Computed values

Nd2MnO4 (space group Fmmm)
functional: rigid-ion Morse (force field)
remark: doubtful: it relaxed to a cell whose proportions differ from the given one's by over 8%
highest phonon frequency at q = 0 for the cell used in the calculation: 819.5 cm⁻¹

cubic Sb (antimony) (space group Pm-3m, No. 221)
functional: GGA-PBEsol
highest phonon frequency at q = 0 for the cell used in the calculation: 96.78 cm⁻¹

orthorhombic SnS (tin monosulfide) (space group Pmn21, No. 31)
functional: r2SCAN+rVV10
remark: doubtful: it relaxed to a cell whose proportions differ from the given one's by over 8%
highest phonon frequency at q = 0 for the cell used in the calculation: 266.3 cm⁻¹

tetragonal MgMnSe2 (space group P-4m2, No. 115), at p = 1 GPa
functional: SevenNet-l3i5 (machine-learned potential)
highest phonon frequency at q = 0 for the cell used in the calculation: 260.1 cm⁻¹

Ag2AlGaSe4 (space group Ama2)
functional: SevenNet-l3i5 (machine-learned potential)
highest phonon frequency at q = 0 for the cell used in the calculation: 348.4 cm⁻¹
relative energy vs. I-4 ordering: 69.63 meV per atom

HfNbN2 (space group C2)
functional: PET-MAD-S 1.6 (machine-learned potential)
highest phonon frequency at q = 0 for the cell used in the calculation: 581.5 cm⁻¹
relative energy vs. C2/m ordering: 22.74 meV per atom

tetragonal LaBiAl2O6 (space group P4/nbm, No. 125)
functional: MACE-MPA-0 (machine-learned potential)
highest phonon frequency at q = 0 for the cell used in the calculation: 711.2 cm⁻¹
relative energy vs. I-42m ordering: 1.104 meV per atom

tetragonal SrCl2 (strontium chloride) (space group P42/mnm, No. 136)
functional: GGA-PBEsol
highest phonon frequency at q = 0 for the cell used in the calculation: 230.4 cm⁻¹
relative energy vs. the Pnnm polymorph: 0.16 meV per atom

cubic HgMnF4 (space group P-43m, No. 215)
functional: MACE-MPA-0 (machine-learned potential)
highest phonon frequency at q = 0 for the cell used in the calculation: 482.6 cm⁻¹

monoclinic Hg2SSe (space group Cm, No. 8)
functional: GGA-PBEsol
highest phonon frequency at q = 0 for the cell used in the calculation: 259.1 cm⁻¹

orthorhombic PbSnOCl2 (space group Pmmn, No. 59)
functional: SevenNet-0 (machine-learned potential)
highest phonon frequency at q = 0 for the cell used in the calculation: 400.2 cm⁻¹

tetragonal MgTiO3 (magnesium titanate) (space group I4/mcm, No. 140)
functional: GGA-PBE
highest phonon frequency at q = 0 for the cell used in the calculation: 859.1 cm⁻¹

Ag2PbGeS4 (space group Aem2)
functional: PET-MAD-S 1.6 (machine-learned potential)
highest phonon frequency at q = 0 for the cell used in the calculation: 395.6 cm⁻¹
relative energy vs. I-4 ordering: 58.25 meV per atom

CdO (cadmium oxide), 2D sheet, +1.2% in-plane biaxial strain
functional: PBE+D3(BJ)
remark: doubtful: the cell's symmetry or starting geometry may have kept it from a lower structure
highest phonon frequency at q = 0 for the cell used in the calculation: 471.9 cm⁻¹
E(ε) − E(0): 6.595 meV per atom
average in-plane stress σ2D (+ tensile, − compressive): 0.116 N/m

orthorhombic SnHfSiO6 (space group P2221, No. 17), ordered, space group P2221, 100% unlike pairs
functional: MACE-MPA-0 (machine-learned potential)
highest phonon frequency at q = 0 for the cell used in the calculation: 964.3 cm⁻¹
relative energy vs. P2 ordering: 0.976 meV per atom

cubic RbNiF3 (space group Pm-3m), on the lattice of KNiF3
functional: GGA-PBE
highest phonon frequency at q = 0 for the cell used in the calculation: 458.0 cm⁻¹
maximum site-projected spin moment: 1.597 μ_B

trigonal WTeMoO9 (space group P-3m1, No. 164), ordered, space group P-3m1, 100% unlike pairs
functional: PET-OMat-S (machine-learned potential)
highest phonon frequency at q = 0 for the cell used in the calculation: 985.8 cm⁻¹
relative energy vs. P3m1 ordering: -0.238 meV per atom

orthorhombic LiScCr2O4 (space group Pmmm, No. 47)
functional: PET-OMat-S (machine-learned potential)
highest phonon frequency at q = 0 for the cell used in the calculation: 700.0 cm⁻¹

H2NiO2 (space group C2/m)
functional: rVV10
highest phonon frequency at q = 0 for the cell used in the calculation: 3574 cm⁻¹
maximum site-projected spin moment: 1.576 μ_B
experiment: H2NiO2 (beta, brucite type, P-3m1): ordered moment = 2 μB (powder, for Ni, neutron diffraction)

cubic TlMnF4 (space group P-43m, No. 215)
functional: MACE-MPA-0 (machine-learned potential)
highest phonon frequency at q = 0 for the cell used in the calculation: 412.2 cm⁻¹

NaLiSe2 (space group P3m1)
functional: GGA-PBEsol
highest phonon frequency at q = 0 for the cell used in the calculation: 259.1 cm⁻¹
relative energy vs. P63/mmc ordering: -2.659 meV per atom

tetragonal Al (aluminum) (space group I4/mmm, No. 139)
functional: CHGNet 0.3.0 (machine-learned potential)
highest phonon frequency at q = 0 for the cell used in the calculation: 328.6 cm⁻¹